C22H18O2 (P-1): calculated and measured properties

Volume: expt.: 9.35 Å³/atom (100 K, diffraction) | calculated: rVV10 9.001 Å³/atom